Formula  Space group  System  Functional  Result  measured
In₄P₂AsSb  P4̄m2  external pressure of 2 GPa  PBEsol  lattice constant a 4.262 Å; lattice constant c 12.05 Å; density 5.446 g/cm³; mean distance to the nearest neighbour 2.581 Å; shortest distance from Sb to its first shell of neighbours 2.740 Å; longest distance from Sb to its first shell of neighbours 2.740 Å  -
W2Se3Te  P3m1  -  PBE+D3(BJ)  lattice constant a 3.333 Å; lattice constant c 13.03 Å; density 9.699 g/cm³; mean distance to the nearest neighbour 2.570 Å; shortest distance from Se to its first shell of neighbours 2.537 Å; longest distance from Se to its first shell of neighbours 2.547 Å  -
CoNi₃Ge₂Si₂  P4mm  +0.8% uniaxial strain parallel to [001]  PBEsol  lattice constant a 4.476 Å; lattice constant c 4.799 Å; density 7.538 g/cm³; mean distance to the nearest neighbour 2.367 Å; shortest distance from Ni to its first shell of neighbours 2.320 Å; longest distance from Ni to its first shell of neighbours 2.724 Å  -
HfWS5  I4mm  at 1 GPa  PBE  lattice constant a 6.504 Å; lattice constant c 11.37 Å; density 3.610 g/cm³; mean distance to the nearest neighbour 2.284 Å; shortest distance from S to its first shell of neighbours 2.206 Å; longest distance from S to its first shell of neighbours 2.430 Å  -
InSbSe₃  R3m  -  PBE+D3(BJ)  lattice constant a 4.010 Å; lattice constant c 27.68 Å; density 6.119 g/cm³; mean distance to the nearest neighbour 2.769 Å  InSbSe3 (α, orthorhombic): density 6.11 g/cm³ (calculated from lattice parameters)
In₂GaAs₃  Imm2  -  PBE  lattice constant a 4.266 Å; lattice constant b 12.81 Å; lattice constant c 6.047 Å; density 5.268 g/cm³; mean distance to the nearest neighbour 2.555 Å; shortest distance from In to its first shell of neighbours 2.661 Å  -
Cd2SeTe  R3m  +3% biaxial strain in the (0001) plane  PBE  lattice constant a 4.672 Å; lattice constant c 43.37 Å; density 5.243 g/cm³; mean distance to the nearest neighbour 2.766 Å; shortest distance from Cd to its first shell of neighbours 2.687 Å; longest distance from Cd to its first shell of neighbours 2.867 Å  -
LaYAl2O6  R32  +1.2% biaxial strain in the (0001) plane  PBEsol  lattice constant a 5.373 Å; lattice constant c 12.78 Å; density 5.891 g/cm³; mean distance to the nearest neighbour 1.997 Å; shortest distance from Al to its first shell of neighbours 1.900 Å; longest distance from Al to its first shell of neighbours 1.925 Å  -
Mg₂CdGe₃O₆  Cm  external pressure of 6 GPa  PBEsol  lattice constant a 13.12 Å; lattice constant b 2.985 Å; lattice constant c 7.534 Å; density 5.352 g/cm³; mean distance to the nearest neighbour 1.945 Å; shortest distance from Ge to its first shell of neighbours 1.851 Å  -
CdNi₂Nb₂O₉  Cmc2₁  -  PBE+U  lattice constant a 23.90 Å; lattice constant b 5.396 Å; lattice constant c 5.487 Å  -
ordered MnHg₀.₅Cd₀.₅  Fm3̄m  +2.4% uniaxial strain parallel to [111]  PBE  lattice constant a 6.622 Å; density 9.679 g/cm³; mean distance to the nearest neighbour 2.849 Å; shortest distance from Mn to its first shell of neighbours 2.848 Å; longest distance from Mn to its first shell of neighbours 2.923 Å; mean transverse strain -0.410 %  -
Sc3Si2N3O4  I-4m2  at 2.5 GPa  r2SCAN  lattice constant a 3.485 Å; lattice constant c 18.53 Å; density 4.383 g/cm³; mean distance to the nearest neighbour 1.909 Å; shortest distance from Sc to its first shell of neighbours 2.037 Å; longest distance from Sc to its first shell of neighbours 2.692 Å  -
Fe₅Co₄Pt₂Ni₃  P4mm  -1.5% uniaxial strain parallel to [001]  PBE  lattice constant a 2.903 Å; lattice constant c 19.98 Å; density 10.66 g/cm³; mean distance to the nearest neighbour 2.461 Å; shortest distance from Pt to its first shell of neighbours 2.626 Å; longest distance from Pt to its first shell of neighbours 2.968 Å  -
ordered Sn₀.₈₇₅Si₀.₁₂₅  P3m1  -1.5% biaxial strain parallel to (0001)  r2SCAN  lattice constant a 4.472 Å; lattice constant c 15.00 Å; density 5.489 g/cm³; mean distance to the nearest neighbour 2.733 Å; shortest distance from Si to its first shell of neighbours 2.624 Å; longest distance from Si to its first shell of neighbours 2.694 Å  -
KCdSb  P4/nmm  -0.75% uniaxial strain parallel to [110]  r2SCAN  lattice constant a 4.811 Å; lattice constant c 8.310 Å; density 4.718 g/cm³; mean distance to the nearest neighbour 3.169 Å; shortest distance from Sb to its first shell of neighbours 2.974 Å; longest distance from Sb to its first shell of neighbours 2.974 Å  unstrained KCdSb (tetragonal, P4/nmm): a = 4.778, c = 8.277 Å (powder XRD)
AuCuSn₂  P3̄m1  -1.5% uniaxial strain parallel to [0001]  PBEsol  lattice constant a 4.245 Å; lattice constant c 5.171 Å; density 10.25 g/cm³; mean distance to the nearest neighbour 2.653 Å; shortest distance from Sn to its first shell of neighbours 2.721 Å; longest distance from Sn to its first shell of neighbours 2.824 Å  unstrained AuCuSn2 (P-3m1): a = 4.26, c = 5.269 Å (single crystal, X-ray diffraction)
ordered InP₀.₅As₀.₅  P3m1  -  PBE  lattice constant a 4.287 Å; lattice constant c 14.09 Å; density 4.969 g/cm³; mean distance to the nearest neighbour 2.616 Å  -
CuCrAsI  R3m  -  PBE  lattice constant a 3.910 Å; lattice constant c 20.73 Å; density 5.760 g/cm³; mean distance to the nearest neighbour 2.453 Å; shortest distance from I to its first shell of neighbours 2.690 Å; longest distance from I to its first shell of neighbours 2.690 Å  -
zinc metasilicate  Ibam  -  PBE  lattice constant a 9.470 Å; lattice constant b 11.01 Å; lattice constant c 5.532 Å; density 3.257 g/cm³; mean distance to the nearest neighbour 1.702 Å; shortest distance from O to its first shell of neighbours 1.635 Å  ZnSiO3 (amorphous): density 3.86 g/cm³ (glass)
SnHf2SiO8  Imm2  -  PBEsol  lattice constant a 6.542 Å; lattice constant b 6.641 Å; lattice constant c 6.170 Å; density 7.828 g/cm³; mean distance to the nearest neighbour 1.908 Å  -
ordered Zr₀.₅Ti₀.₅O₂  P2₁/m  external pressure of 10 GPa  PBE  lattice constant a 5.222 Å; lattice constant b 3.339 Å; lattice constant c 7.381 Å; density 5.388 g/cm³; mean distance to the nearest neighbour 1.976 Å; shortest distance from O to its first shell of neighbours 1.945 Å  Zr0.5Ti0.5O2 (orthorhombic, Pbcn) at ambient pressure: density 5.15 g/cm³ (theoretical density from unit cell)
CuPt-ordered In₀.₅Ga₀.₅Sb  -  -  PBE  lattice constant a 4.539 Å; lattice constant c 22.29 Å; density 5.362 g/cm³; mean distance to the nearest neighbour 2.737 Å  -
orthorhombic NiGe  Pnma  +0.8% uniaxial strain along [100]  PBEsol  lattice constant a 5.356 Å; lattice constant b 3.423 Å; lattice constant c 5.725 Å; density 8.311 g/cm³; mean distance to the nearest neighbour 2.325 Å; shortest distance from Ni to its first shell of neighbours 2.325 Å  NiGe (Pnma): a = 5.381, b = 3.428, c = 5.811 Å (on the paper's own axes)
Be₄HfTi₃Si₄  P2/m  -  PBEsol  lattice constant a 6.355 Å; lattice constant b 3.665 Å; lattice constant c 6.586 Å; density 5.093 g/cm³; mean distance to the nearest neighbour 2.295 Å; β of the conventional cell 90.00 °  -
Si5C3Ge2  I-4m2  -1.5% biaxial strain in the (001) plane  r2SCAN  lattice constant a 3.310 Å; lattice constant c 24.98 Å; density 3.905 g/cm³; mean distance to the nearest neighbour 2.014 Å; shortest distance from Ge to its first shell of neighbours 2.292 Å; longest distance from Ge to its first shell of neighbours 2.297 Å  -
Sr3Ga2CrO8  P21  -  PBE+U  lattice constant a 5.562 Å; lattice constant b 5.459 Å; lattice constant c 12.04 Å; β of the conventional cell 90.50 °  -
CuAu-ordered Al₀.₅Ga₀.₅As  P4̄m2  -  PBE  lattice constant a 4.061 Å; lattice constant c 5.736 Å; density 4.328 g/cm³; mean distance to the nearest neighbour 2.483 Å  -
Mg3BiPAs2  P-6m2  at 2 GPa  PBEsol  lattice constant a 4.578 Å; lattice constant c 10.78 Å; density 3.928 g/cm³; mean distance to the nearest neighbour 2.549 Å; shortest distance from P to its first shell of neighbours 2.634 Å; longest distance from P to its first shell of neighbours 2.643 Å  -
Co₃Al₅  Pm  -  PBEsol  lattice constant a 4.273 Å; lattice constant b 2.764 Å; lattice constant c 8.771 Å; density 5.149 g/cm³; mean distance to the nearest neighbour 2.421 Å; β of the conventional cell 103.9 °  -
WSSe  P6̄m2  external pressure of 1.5 GPa  PBE+D3(BJ)  lattice constant a 3.200 Å; lattice constant c 24.53 Å; density 9.003 g/cm³; mean distance to the nearest neighbour 2.456 Å; shortest distance from Se to its first shell of neighbours 2.518 Å; longest distance from Se to its first shell of neighbours 2.524 Å  -
SrPr₂MnO₅  I4/mcm  -  PBE+U  lattice constant a 6.824 Å; lattice constant c 11.78 Å  -
In₂AlAsSb₂  I4̄m2  -  PBEsol  lattice constant a 4.423 Å; lattice constant c 18.79 Å; density 5.195 g/cm³; mean distance to the nearest neighbour 2.669 Å  -